DFT results

Ag2InO5Ta (space group P4mm) was studied in PBE, where its average volume per atom equals 15.0 A^3/atom.
Within PET-MAD-S 1.6 (machine-learned potential), Al3As4Ga (space group Amm2) is found to have an average volume per atom of 22.9 A^3/atom.
In6SSe3Te2 (space group Cm) was studied in PBE+D3(BJ), where its enthalpy of formation equals -0.41 eV atom⁻¹.
zinc-blende ZnSe (space group F-43m) (+1% uniaxial strain along [111]) was studied in Stillinger-Weber (force field), where its E(ε) − E(0) equals 0.562 meV atom⁻¹ and its axial stress under uniaxial loading (tensile positive) equals 0.802 GPa.
LiInO2 (lithium indium oxide) (space group P4/mmm) was studied in PBEsol (remark: without LO-TO splitting), where its highest phonon wavenumber at q = 0 (without LO–TO splitting) equals 659 cm^-1.
BaFe2LaO6 (space group Fm-3m) was studied in PBEsol, where its density of states N(E) averaged over approximately E_F ± 0.2 eV equals 0.333 states/eV per atom, its degree of spin polarisation around E_F equals -50.16 % and its maximum local spin moment equals 2.633 μ_B.
Ni3O6Se (space group R3) was studied in HSEsol (remark: not the ground state), where its maximum local spin moment equals 1.692 μ_B.
rock-salt sodium iodide was studied in MACE-MPA-0 (machine-learned potential), where its average volume per atom equals 34.9 A^3/atom. Experiment gives it a volume of 33.90 Å³/atom (diffraction).
Within CHGNet 0.3.0 (machine-learned potential), γ-HMnO2 (space group P21/c) (+0.75% shear strain between [100] and [010]) is found to have an E(ε) − E(0) of 0.059 meV atom⁻¹ and a stress in shear of 0.283 GPa.
MgTa2O6 (space group P42/mnm) (-0.8% uniaxial strain along [001]) was studied in PBEsol (remark: doubtful), where its harmonic average of the effective mass of holes over crystal directions equals 1.994 m₀.
Within LDA, CoO (cobalt(II) oxide) (space group P42/mmc) is found to have a density of states N(E) averaged over approximately E_F ± 0.2 eV of 1.121 states/eV per atom, a ⟨v_F⟩ of 1.628 10⁵ m/s, a degree of spin polarisation around E_F of -59.18 % and a maximum local spin moment of 0.423 μ_B. In experiments on CoO (NaCl type, Fm-3m), the ordered moment is 3.8 μB (for Co, extrapolated to 0 K).
MgPbS2 (space group P4/mmm) was studied in PET-OMat-S (machine-learned potential), where its elastic stiffness c44 equals 25.26 GPa, its VRH Poisson's ratio equals 0.254, its longitudinal sound speed in the polycrystalline material equals 4.443 km/s, its polycrystalline transverse sound velocity equals 2.550 km/s and its Debye temperature from elastic constants equals 295.8 K.
Ca2LaNaO12Ti4 (space group P-42m) (+0.8% biaxial strain in the (100) plane) was studied in HSE06+D3(BJ)-ATM, where its theoretical E_g (direct) equals 3.318 eV.
Within PET-MAD-S 1.6 (machine-learned potential), C2GeSi (space group P3m1) is found to have an enthalpy of formation of 0.03 eV atom⁻¹.
Co3Pd (space group C2/m) (+1.5% biaxial strain in the (001) plane, other dimensions held) was studied in PBEsol, where its density of states N(E) averaged over approximately E_F ± 0.2 eV equals 1.021 states/eV per atom, its degree of spin polarisation around E_F equals -71.90 % and its maximum local spin moment equals 1.757 μ_B.
Within PBEsol, cubic titanium trialuminide (remark: without LO-TO splitting) is found to have a highest phonon wavenumber at q = 0 (without LO–TO splitting) of 353 cm^-1.
Within SevenNet-0 (machine-learned potential), KLaZrNbO6 (space group F-43m) (at 10 GPa) is found to have an average volume per atom of 13.3 A^3/atom.
A two-dimensional structure of MoS4V (+1.6% uniaxial strain in its plane, at right angles to a shortest lattice vector, other dimensions held) was studied in PBEsol, where its workfunction equals 6.00 eV.
Br4Cu2Hg (space group I-42m) was studied in r2SCAN, where its Debye temperature from elastic constants equals 119.3 K.
Within PET-MAD-S 1.6 (machine-learned potential), InAlPAs (space group P3m1) is found to have an enthalpy of formation of -0.50 eV atom⁻¹.
Within EAM (force field), Au2CuNi (space group C2/m) (at 3 GPa) is found to have an average volume per atom of 14.2 A^3/atom.
Within r2SCAN, C3N4Nb2Ti5 (space group R3m) (at 16 GPa) is found to have a density of states N(E) averaged over approximately E_F ± 0.4 eV of 0.307 states/eV per atom.
C2GeTi (space group P63mc) was studied in GW (G0W0@PBE), where its theoretical E_g (direct) equals 1.688 eV.
Within PBE, S6SnTa2 (space group C2/m) is found to have a density of states N(E) averaged over approximately E_F ± 0.2 eV of 0.203 states/eV per atom.
Within GLLB-SC, a sheet of AlN (-1.6% uniaxial strain along a shortest lattice vector) is found to have a theoretical E_g (direct) of 6.498 eV.
KNaBeF4 (space group P63) was studied in MS2, where its conduction-band effective mass equals 0.65 m₀.
Within PET-OMat-S (machine-learned potential), theta-tantalum nitride (space group P-6m2) (+2.4% uniaxial strain along [0001]) (remark: without LO-TO splitting) is found to have a highest phonon wavenumber at q = 0 (without LO–TO splitting) of 498 cm^-1.
zinc-blende ZnTe (+1.2% biaxial strain in the (001) plane) was studied in r2SCAN, where its conduction-band effective mass equals 0.11 m₀. In the lab, unstrained ZnTe (F-43m) shows an electron mass of 0.13 m_e.
Within PBEsol, AlKTe2 (space group I4/mcm) is found to have a theoretical E_gap of 1.61 eV.
Mo2Ta (space group I4/mmm) was studied in PBEsol, where its bulk resistivity × MFP, basal plane equals 8.279 10⁻¹⁶ Ω m² and its out-of-plane (c-axis) ρλ product equals 9.605 10⁻¹⁶ Ω m².
CuGa (space group P4/mmm) was studied in PBEsol+D3(BJ), where its density of states N(E) averaged over approximately E_F ± 0.2 eV equals 0.316 states/eV per atom.
ZnGe2SiO5 (space group P3m1) was studied in LDA (remark: doubtful: it includes the strain energy of another functional's geometry), where its enthalpy of formation equals -1.56 eV atom⁻¹.